Ca2AgSi [Amm2, #38] was studied in LDA (remark: doubtful: it includes the strain energy of another functional's geometry), where its formation energy from the elements equals -0.4 eV per atom.

A neutral Mo vacancy (site 3 of 3) in Mo3ReS8 [Pmm2] (24-atom cell, from the pure elements) was studied in r2SCAN+D3(BJ), where its defect formation enthalpy ΔHf equals 6.9 eV.

Within PBE, RbAsF6 [R-3, #148] is found to have a lattice parameter along the a axis of 7.754 Å, a c of 7.719 Å, a crystallographic density Dx of 3.400 g cm⁻³, a mean distance to the closest neighbouring atom of 1.937 Å and a minimum distance between any two atoms of 1.776 Å. Experimentally, it has a = 7.497 Å (single crystal, single-crystal X-ray diffraction).

A (110) film of MgZnO2 (about 8 Å thick ({100} on the underlying cubic axes)) was studied in HSE06@PBE, where its E_vac − E_CBM equals 2.9 eV.

Within PBEsol, the (110) face of MnNiAl2 [P4/mmm, #123] (9.9 Å film) (remark: doubtful: it includes the strain energy of another functional's geometry) is found to have an E_surf of 2.0 J/m².

A sheet of Zr2Te3Se was studied in MACE-MPA-0 (machine-learned potential), where its mixing energy relative to isostructural ZrSe2 and ZrTe2 sheets equals -2.978 meV atom⁻¹.

The (11-20) face of BiSb [R3m, #160] (11.1 Å film) was studied in PBEsol, where its E_surf equals 0.5 J/m².

Within LDA, GeSb2STe3 [R3m] is found to have a bulk modulus of 46 GPa.